Within LDA, orthorhombic InTlAsBr (Fmmm, No. 69) (remark: without LO-TO splitting) is found to have a top zone-centre optical mode of 213 cm-1. rhombohedral AlGaIn2O6 (R3, No. 146) was studied in SevenNet-0 (machine-learned potential) (remark: without LO-TO splitting), where its top zone-centre optical mode equals 625 cm-1. Within PET-OMat-S (machine-learned potential), monoclinic Sn2PdAg5 (Pm, No. 6) (remark: without LO-TO splitting) is found to have a top zone-centre optical mode of 154 cm-1. Within MACE-MPA-0+D3(BJ) (machine-learned potential), trigonal GaInSSe (P3m1, No. 156) (under biaxial strain of +1.2% in the (0001) plane) (remark: without LO-TO splitting) is found to have a top zone-centre optical mode of 292 cm-1. Within SevenNet-l3i5 (machine-learned potential), Na2WO4 (Fd-3m) (remark: without LO-TO splitting) is found to have a top zone-centre optical mode of 874 cm-1. Measurements on it find a highest zone-centre phonon of 925 cm⁻¹ (cubic spinel, powder, 300 K, Raman spectroscopy). cubic ZrMgF6 (pressure: 5 GPa) was studied in PBE (remark: without LO-TO splitting), where its top zone-centre optical mode equals 687 cm-1. monoclinic Zr2As3PS12 (Pm, No. 6) ([001], [010] shear strain component = +1.5%) was studied in PBE (remark: without LO-TO splitting), where its top zone-centre optical mode equals 607 cm-1. Within SevenNet-0 (machine-learned potential), orthorhombic ZrHf2Lu (Pmm2, No. 25) (remark: without LO-TO splitting) is found to have a top zone-centre optical mode of 116 cm-1. Within CHGNet 0.3.0 (machine-learned potential), orthorhombic WVO5 (Amm2, No. 38) (remark: without LO-TO splitting) is found to have a top zone-centre optical mode of 763 cm-1. tetragonal AuInP2 (P-4m2, No. 115) (same cell size and shape as InGaP2) was studied in PW91 (remark: without LO-TO splitting), where its top zone-centre optical mode equals 299 cm-1. tetragonal ordered Cd0.5Zn0.5S (P-4m2, No. 115) (under uniaxial strain of +1% in the [110] direction) was studied in LDA (remark: without LO-TO splitting), where its top zone-centre optical mode equals 315 cm-1. 4H-SiC (under uniaxial strain of +2.4% in the [1-100] direction) was studied in non-SCC DFTB (tight binding) (remark: without LO-TO splitting), where its top zone-centre optical mode equals 790 cm-1. In the lab, unstrained SiC (3-layer polytype, F-43m) shows a highest zone-centre phonon of 795 cm⁻¹ (Raman).